Calculated properties

1. Si4 Ti3 V1 in Pmmm, No. 47: r2SCAN+D3(BJ) energy of formation -0.52 eV/atom
2. Pd3 Zn2 in Fmmm, No. 69: PET-OMAD-S (machine-learned potential) bulk modulus 162 GPa
3. alpha-Mn3O4: DFT-LDA (remark: not the ground state; doubtful: it relaxed to a cell whose proportions differ from the given one's by over 8%) volume 9.5 Å³/atom; vs experiment: volume 11.25 Å³/atom (295 K, diffraction)
4. BaPbSn2O6 in Amm2, +3% biaxial strain in the (001) plane: HSE06@PBE computed band gap 1.63 eV
5. Co3 Mn3 Pt2 in P4mm, No. 99, uniaxial [110] strain of -1.2%: GGA-PBE (remark: not the ground state) net moment 2.05 μB/atom
6. Fe1 Ni7 in Cmmm, No. 65: PET-OMat-S (machine-learned potential) (remark: without LO-TO splitting) top optical phonon 294 cm-1
7. Al3 As1 In2 P4 in R3m, No. 160: GGA-PBEsol static permittivity 12.0
8. Al1 Ga1 N2 in Pmn21, No. 31: PET-OMat-S (machine-learned potential) energy of formation -0.99 eV/atom
9. Mo6 W1 in Fmmm, No. 69: GGA-PBEsol longest distance from Mo to its first shell of neighbours 2.724 Å
10. Mo1 W1 in Cmme, No. 67, +2% biaxial (010) strain at constant perpendicular cell length: EAM (force field) (remark: without LO-TO splitting) top optical phonon 249 cm-1
11. Nb1 Si4 Ti2 V1 in Pmmm, No. 47, -3% equibiaxial strain in (001): GGA-PBE density of states within about 0.2 eV of the Fermi level 0.606 states/eV per atom, energy relative to the unstrained cell 12.32 meV/atom, mean in-plane stress, positive in tension -4.657 GPa
12. Bi2 I2 Mo1 W1 in P-6m2, No. 187: r²SCAN density of states within about 0.2 eV of the Fermi level 0.972 states/eV per atom
13. Al2 O3 in Pna21, No. 33, -2% equibiaxial strain in (001): rigid-ion Morse (force field) energy relative to the unstrained cell 10.39 meV/atom, mean in-plane stress, positive in tension -9.842 GPa
14. Mg1 O2 Zn1 in P3m1, No. 156, uniaxial [0001] strain of -3%: GGA-PBE computed band gap 1.86 eV; vs experiment: Mg1 O2 Zn1 (alloy, P63mc): band gap 4.5 eV (film)
15. YPb3 in Pm-3m: PET-OMat-S (machine-learned potential) energy of formation -0.30 eV/atom; vs experiment: formation enthalpy -112.1 kJ/mol (direct isoperibol calorimetry)
16. C1 Ca1 N2 in R-3m, No. 166, -0.5% equibiaxial strain in (0001): GGA-PBEsol static permittivity 8.0